Calculated properties

Calculations on CrTiBi<sub>2</sub>O<sub>8</sub> (I-4, no. 82) with DFT-PBE (remark: doubtful) yield an average volume per atom of 13 A^3/atom.

Calculations on HgCd<sub>3</sub>Te<sub>4</sub> (Cm, no. 8) with Stillinger-Weber (force field) yield an average volume per atom of 34 A^3/atom.

Calculations on TaSi5C6 (P3m1) (-0.8% biaxial strain in the (11-20) plane) with GFN1-xTB (tight binding) yield an average volume per atom of 12 A^3/atom.

Calculations on ZrTiS<sub>4</sub> (R-3m, no. 166) (pressurized to 10 GPa) with DFT-PBEsol yield an average volume per atom of 16 A^3/atom.

Calculations on ZnBaF<sub>2</sub>Cl<sub>2</sub> (R-3m, no. 166) with DFT-PBEsol yield an average volume per atom of 23 A^3/atom.

With DFT-PBE, we obtain for ZrHfN<sub>2</sub> (P4/mmm, no. 123) an average volume per atom of 12 A^3/atom.

Calculations on Zn<sub>3</sub>CdS<sub>2</sub>Te<sub>2</sub> (Amm2, no. 38) (ordered, space group Imm2) with PBE+D3(BJ) yield an average volume per atom of 25 A^3/atom.

With PET-OMAD-S+D3(BJ) (machine-learned potential), we obtain for Al<sub>4</sub>SbAs<sub>3</sub> (P-43m, no. 215) ((001) biaxial strain, ε = +1.5%) an average volume per atom of 24 A^3/atom.

Calculations on Bi3Te2S (P-3m1) (-1.6% biaxial strain in the (0001) plane) with PBE+D3(BJ) yield an average volume per atom of 31 A^3/atom.

With DFT-r2SCAN, we obtain for WMoO6 (Pmma) an average volume per atom of 14 A^3/atom.

Calculations on Fe2Co4InSi (R-3m) (+1% biaxial strain in the (0001) plane) with DFT-PBE yield an average volume per atom of 12 A^3/atom.

Calculations on SnGeO<sub>4</sub> (Cmmm, no. 65) with DFT-PBEsol yield an average volume per atom of 11 A^3/atom.

With DFT-PBE, we obtain for AlGa<sub>2</sub>P<sub>3</sub> (Cmc2<sub>1</sub>, no. 36) (Cmc21 configuration, 44% heteroatomic pairs) an average volume per atom of 21 A^3/atom.

With PET-MAD-S 1.6 (machine-learned potential), we obtain for antifluorite Rb2Te (Fm-3m) an average volume per atom of 52 A^3/atom.

Calculations on PdCoFe<sub>2</sub> (P4/mmm, no. 123) with AM05 yield an average volume per atom of 12 A^3/atom.

With PET-OMat-S (machine-learned potential), we obtain for CoFe<sub>3</sub>B<sub>4</sub> (Pm, no. 6) ((001) biaxial strain, ε = -0.75%) an average volume per atom of 8 A^3/atom.

Calculations on Mg<sub>2</sub>RbAsSe (I-4m2, no. 119) with DFT-PBEsol yield an average volume per atom of 32 A^3/atom.

Calculations on Sn7Ge2Si7 (P3m1) with DFT-r2SCAN yield an average volume per atom of 26 A^3/atom.

Calculations on Al<sub>3</sub>Cd<sub>5</sub> (Amm2, no. 38) ((001) biaxial strain, ε = -1.5%) with PET-OMat-S (machine-learned potential) (remark: doubtful) yield an average volume per atom of 21 A^3/atom.

Calculations on Na<sub>2</sub>IBr (P4/mmm, no. 123) with LAK yield an average volume per atom of 30 A^3/atom.

With SevenNet-l3i5 (machine-learned potential), we obtain for MnCoPd3Cu3 (P-4m2) an average volume per atom of 13 A^3/atom.

Calculations on In<sub>2</sub>PSb (P-4m2, no. 115) with SevenNet-l3i5 (machine-learned potential) yield an average volume per atom of 31 A^3/atom.

With PET-MAD-S 1.6 (machine-learned potential), we obtain for Al<sub>2</sub>InBAs<sub>4</sub> (P3m1, no. 156) an average volume per atom of 22 A^3/atom.

Calculations on NaAuBr2 (R-3m) with DFT-PBEsol yield an average volume per atom of 24 A^3/atom.

Calculations on SnK<sub>2</sub>F<sub>6</sub> (P-3, no. 147) with optB88-vdW yield an average volume per atom of 15 A^3/atom.

Calculations on HfSiO4 (P2) with MACE-MPA-0+D3(BJ) (machine-learned potential) yield an average volume per atom of 15 A^3/atom. In the lab, HfSiO4 (I41/amd) shows a volume of 10.73 Å³/atom (diffraction).

With DFT-PBEsol, we obtain for NbTaSc<sub>2</sub>O<sub>8</sub> (P2, no. 3) (P2 configuration, 50% heteroatomic pairs) an average volume per atom of 12 A^3/atom.

With MACE-MPA-0 (machine-learned potential), we obtain for Nb<sub>2</sub>CN (Pmmm, no. 47) (+1.5% strain applied along the [010] axis) an average volume per atom of 11 A^3/atom.

Calculations on HfZr3O8 (I-42m) with SevenNet-0+D3(BJ) (machine-learned potential) yield an average volume per atom of 11 A^3/atom.

Calculations on Mo<sub>2</sub>V<sub>2</sub>O<sub>11</sub> (R-3m, no. 166) with PBE+D3(BJ) yield an average volume per atom of 14 A^3/atom.

With PET-OMAD-S (machine-learned potential), we obtain for Nb<sub>3</sub>SnPb<sub>2</sub>O<sub>9</sub> (P-3m1, no. 164) ((0001) biaxial strain, ε = +0.8%) an average volume per atom of 13 A^3/atom.

Calculations on Zr6FeTe2 (P-62m) with DFT-PBEsol yield an average volume per atom of 21 A^3/atom.